| Formula | Symmetry | Method | Remark | Maximum zone-center phonon frequency (no LO-TO splitting) [cm^-1] | observed |
|---|---|---|---|---|---|
| cubic Bi4 Ir6 O19 | I23 | DFT-r2SCAN | without LO-TO splitting | 750 | - |
| NdSbO4 | P21/c | DFT-r2SCAN | without LO-TO splitting | 759 | - |
| orthorhombic F4 Ni1 Zn1 | Cmmm | r2SCAN+U | without LO-TO splitting | 528 | - |
| SrCa2S3 | Immm | DFT-r2SCAN | without LO-TO splitting | 257 | - |
| hexagonal Nb3 S6 Sn1 | P6₃/mcm | DFT-r2SCAN | without LO-TO splitting | 400 | - |
| monoclinic Ba2 O3 Zn1 | C2/c | DFT-r2SCAN | without LO-TO splitting | 564 | - |
| trigonal Al2 Mg2 Se5 | P3̄m1 | r2SCAN+rVV10 | without LO-TO splitting | 479 | - |
| orthorhombic ordered Rb₀.₅Li₀.₅NH₂ | Pnma | r2SCAN+rVV10 | without LO-TO splitting | 3446 | - |
| trigonal Mg1 Mn1 O6 Te1 | P3̄1c | r2SCAN+U | without LO-TO splitting | 732 | - |
| C15b CaMgNi₄ | - | DFT-r2SCAN | without LO-TO splitting | 284 | - |
| tetragonal ordered Mg₀.₂₅Zn₀.₇₅S | I4̄2m | DFT-r2SCAN | without LO-TO splitting | 369 | - |
| rhombohedral CH₂CoO₃ | R3̄ | r2SCAN+U+rVV10 | without LO-TO splitting | 3633 | - |
| orthorhombic F6 In2 Si1 | Fmmm | r2SCAN+rVV10 | without LO-TO splitting | 740 | - |
| kesterite AgCuZnSnSe₄ | - | r2SCAN+rVV10 | without LO-TO splitting | 221 | - |
| monoclinic O8 Ta1 Ti2 Y1 | C2/m | DFT-r2SCAN | has imaginary modes; without LO-TO splitting | 844 | - |
| orthorhombic O4 Se3 Y4 | Amm2 | DFT-r2SCAN | without LO-TO splitting | 527 | - |
| orthorhombic Bi2 Ca2 O7 | Imma | DFT-r2SCAN | has imaginary modes; without LO-TO splitting | 741 | - |
| monoclinic Ba1 F7 Fe1 Ni1 | Cc | r2SCAN+U | without LO-TO splitting | 561 | - |
| triclinic ordered SnSe₀.₅S₁.₅ | P1̄ | r2SCAN+rVV10 | without LO-TO splitting | 330 | - |
| LiMnAsO4 | Pnma | r2SCAN+U | without LO-TO splitting | 882 | - |
| wurtzite-stannite Cu₂MnSiS₄ | - | DFT-r2SCAN | without LO-TO splitting | 512 | - |
| Ca3Hf2ZrN6 | C2/m | DFT-r2SCAN | without LO-TO splitting | 627 | - |
| monoclinic Ba3 Cu2 Rb2 S10 Sb2 | C2/m | r2SCAN+rVV10 | without LO-TO splitting | 419 | - |
| Li3AsO4 | Pmn21 | DFT-r2SCAN | without LO-TO splitting | 826 | highest zone-centre phonon = 870 cm⁻¹ (powder, infrared absorption) |
| triclinic LiHC₂O₂ | P1̄ | DFT-r2SCAN | without LO-TO splitting | 3177 | - |
| Ga2AlAsSe3 | Cm | r2SCAN+rVV10 | without LO-TO splitting | 421 | - |
| RbLiZn2O3 | P42/mnm | DFT-r2SCAN | without LO-TO splitting | 610 | - |
| monoclinic Co1 O6 Rh1 Sr2 | C2/m | r2SCAN+U | without LO-TO splitting | 708 | - |
| MnPtF6 | R-3 | r2SCAN+U | without LO-TO splitting | 567 | - |
| monoclinic Cr3 Ga1 Se5 | C2/m | DFT-r2SCAN | has imaginary modes; without LO-TO splitting | 295 | - |
| hexagonal Al1 La3 Mn1 Se7 | P6₃ | r2SCAN+rVV10 | without LO-TO splitting | 393 | - |
| tetragonal Ag1 Ba1 F1 Te1 | P4/nmm | r2SCAN+rVV10 | without LO-TO splitting | 249 | - |